Computed values

Crystal & Space group & Functional & Volume per atom [Å^3/atom] & measured \\
\hline
Zr$_4$Ir$_4$Si$_3$Ge & Pm & DFT (PBEsol) & 16.0 & - \\
HoH$_2$O$_2$Cl & P2$_1$/m & r2SCAN meta-GGA & 11.8 & volume 11.86 Å³/atom (140 K, diffraction) \\